r2SCAN meta-GGA run on LaIrSi3 [I4mm], -1% biaxial strain in the (001) plane finished: average volume per atom = 17.9 Å3/atom; vs measured: unstrained LaIrSi3 (I4mm): volume 17.99 Å³/atom (diffraction)
SevenNet-l3i5 (machine-learned potential) run on barium aluminum titanium oxide BaAl₂TiO₆ [P4/mmm, No. 123] finished: enthalpy of formation = -2.53 eV per atom
DFT (PBEsol) run on Cu-Zn compound CuZn [R-3m, No. 166], +0.75% biaxial strain in the (0001) plane finished: unit-cell parameter a = 2.640 Å, cell length c = 12.41 Å, D_calc = 8.574 g/cm³, average distance from each atom to its closest neighbor = 2.570 Å, minimum distance from Zn to its nearest neighbors = 2.570 Å, first-shell Zn bond distance (max.) = 2.640 Å; vs measured: unstrained CuZn (zhanghengite, Pm-3m): density 8.32 g/cm³ (calculated from X-ray cell)
WC run on CaCo2S4 [Fd-3m] (remark: doubtful) finished: harmonic mean of the directional hole effective masses = 1.659 m0
PBE+U run on ilmenite TiFeO₃ [R-3, No. 148] finished: average volume per atom = 10.9 Å3/atom; vs measured: volume 10.53 Å³/atom (diffraction)
LAK run on face-centered cubic Ir, +1.5% biaxial strain in the (111) plane, other dimensions held finished: density of states within about 0.2 eV of the Fermi energy = 0.947 states/eV per atom, avg. Fermi velocity vF = 7.684 10⁵ m/s, energy difference ΔE with respect to the unstrained lattice = 15.35 meV per atom, average of the two in-plane principal stresses (tension taken as positive) = 10.90 GPa
DFT (PBEsol) run on zirconium titanium nitride ZrTi₆N₇ [C2/m, No. 12], +1.5% biaxial strain in the (001) plane finished: unit-cell parameter a = 10.14 Å, length of lattice vector b = 3.062 Å, cell length c = 8.984 Å, D_calc = 5.707 g/cm³, average distance from each atom to its closest neighbor = 2.090 Å, minimum distance from Zr to its nearest neighbors = 2.200 Å
PW91 run on paraelectric LiTaO₃, -2.25% uniaxial strain along [1-100] finished: energy difference ΔE with respect to the unstrained lattice = 4.070 meV per atom, uniaxial normal stress (compression negative) = -5.412 GPa
r2SCAN meta-GGA run on cubic perovskite PbZrO₃ finished: polycrystalline Poisson's ratio ν (Hill average) = 0.286, polycrystalline P-wave velocity = 5.971 km/s, polycrystalline transverse sound velocity = 3.268 km/s, Debye temperature ΘD from the average sound velocity = 446.7 K
DFT (PBEsol) run on cubic perovskite YAlO₃ [Pm-3m, No. 221] finished: enthalpy of formation = -3.28 eV per atom; vs measured: YAlO3 (perovskite, Pnma): formation enthalpy -1813.4 kJ/mol, or -3.7589 eV/atom (298 K)
DFT (PBE) run on titanium manganese aluminum boride Ti₃Mn₂Al₂B₃ [R-3m, No. 166] finished: unit-cell parameter a = 3.072 Å, cell length c = 47.24 Å
DFT (PBEsol) run on copper oxide CuO, 2D form, on the lattice of SnO finished: work function = 4.84 eV